Simulation summary

Ba2LaMg9 (space group R-3m) by r2SCAN => bulk modulus 29 GPa
NbMoSe4 (space group P-6m2) by r²SCAN+rVV10 => bulk modulus 47 GPa
KNa2Ni2O4 (space group P21/c) by r²SCAN+U => bulk modulus 60 GPa
ordered BaMg0.5Zn2.5 (space group P1) by r2SCAN => bulk modulus 33 GPa
SrMg6Ga4 (space group P-6m2) by r2SCAN => bulk modulus 47 GPa
NbVCSe2 (space group P3m1) by r²SCAN+rVV10 => bulk modulus 70 GPa
CsAg2I3 (space group Pnma) by r²SCAN+rVV10 => bulk modulus 14 GPa
Na2Cu2Si4O11·2H2O (space group P-1) by r2SCAN => bulk modulus 71 GPa
WNi3Zn2 (space group P4/mmm) by r2SCAN => bulk modulus 199 GPa
C3N3Cl3 (space group C2/c) by r²SCAN+rVV10 => bulk modulus 14 GPa
MnPt12Sn3 (space group P4/mmm) by r2SCAN => bulk modulus 222 GPa
MgMnGa4Se8 (space group C2) by r²SCAN+rVV10 => bulk modulus 41 GPa
GaSiAsSe (space group P3m1) by r²SCAN+rVV10 => bulk modulus 34 GPa
Pt5GeSb (space group P4/mmm) by r2SCAN => bulk modulus 197 GPa
Ca6Ge2N (space group Fm-3m) by r2SCAN => bulk modulus 42 GPa
Ag2BiScS4 (space group P2/m) by r2SCAN => bulk modulus 70 GPa
ZnFeIrO6 (space group P-31c) by r²SCAN+U => bulk modulus 137 GPa
Rb4RhGeCl12 (space group P4/mmm) by r²SCAN+rVV10 => bulk modulus 19 GPa
YPt3Si (space group P4mm) by r2SCAN => bulk modulus 175 GPa
CsGa7 (space group R-3m) by r2SCAN => bulk modulus 44 GPa
V3MoB4 (space group Pmm2) by r2SCAN => bulk modulus 298 GPa
Pd6SnSbTe (space group I4mm) by r2SCAN => bulk modulus 113 GPa
C14H14N2Na2O5 (space group Pc) by r²SCAN+rVV10 => bulk modulus 18 GPa
NaGdTiO4 (space group P4/nmm) by r2SCAN => bulk modulus 125 GPa
Hf2FeAu (space group P4/mmm) by r2SCAN => bulk modulus 149 GPa
CaVP2O7 (space group P-1) by r²SCAN+U => bulk modulus 81 GPa
ordered CuIn1.5Ga0.5 (space group P-4m2) by r2SCAN => bulk modulus 74 GPa
BaZnCl4 (space group Pnna) by r²SCAN+rVV10 => bulk modulus 27 GPa
Fe2MnSn (space group I4mm) by r2SCAN => bulk modulus 112 GPa
CuCd(SeO3)2 (space group P21/c) by r2SCAN => bulk modulus 42 GPa
2H delafossite CuAlO2 by r2SCAN => bulk modulus 188 GPa [experiment: CuAlO2 (R-3m): bulk modulus = 200 GPa (high-pressure X-ray diffraction)]
Y3CuO6 (space group P-1) by r2SCAN => bulk modulus 151 GPa